First-principles data

crystal; space group; case; method; remark; result; experiment
Ba3HfTa4O15; P4/mbm, No. 127; -; r2SCAN+rVV10, without spin-orbit coupling, over all directions; -; CBM effective mass 0.94 m0; -
BaZn7O8; P3m1, No. 156; -; HSE; -; V/N 13.2 Å³ per atom; -
Cd2SnGeAs4; I-4, No. 82; -; r2SCAN+rVV10; -; γ (most stable face and termination) 0.69 J m-2; -
La4NiIr3; Pmm2, No. 25; -; r²SCAN; -; magnetic moment 0.00 μB per atom; -
monticellite (CaMgSiO4); -; -; r2SCAN+rVV10; -; "rigidity modulus 60 GPa; elastic modulus (E) 152 GPa"; shear modulus = 55.2 GPa (monticellite (olivine), single crystal, 298 K, isotropic average)
B3 ZnO; -; -; r²SCAN; no self-trapped carrier was found; STH binding energy 0.00 eV; -
NaAsS2; P21/c, No. 14; -; HISS; -; "computed bandgap energy Eg from HISS 2.16 eV; computed HISS minimum direct gap minus fundamental gap 0.00 eV"; band gap = 2.23 eV
CaZn11; I41/amd, No. 141; (411) face; r²SCAN; -; specific surface energy 1.18 J m-2; -
MgZrNi4; F-43m, No. 216; -; r²SCAN; -; "rigidity modulus 78 GPa; elastic modulus (E) 201 GPa"; -
Fe3In3Si2; P-1, No. 2; (010) face; r²SCAN; -; E_vac − EF 4.23 eV; -
LaAl2; P6/mmm; -; r²SCAN; another defect is cheaper; formation energy of the most stable exchange antisite pair 3.48 eV; -
BiSb3Te6; R-3m, No. 166; -; r2SCAN+rVV10; -; vacuum level offset ΔE_vac between the two sides of an isolated layer 0.00 eV; -
Ba5Au2O8; I4/mmm; -; r²SCAN; -; "energy of the self-trapped electron level below the conduction band edge 1.55 eV; electron self-trapping energy 0.47 eV; energy level below the CBM of an electron self-trapped on Au 1.55 eV"; -
Hf2InC MAX phase; P63/mmc, No. 194; -; r²SCAN; -; formation energy per atom -0.82 eV atom⁻¹; -
CuNi9O10; P-1, No. 2; (2-21) face; r²SCAN; -; specific surface energy 1.07 J m-2; -
Ba6SrZr(BO3)6; R-3, No. 148; -; r²SCAN; -; magnetic moment 0.00 μB per atom; -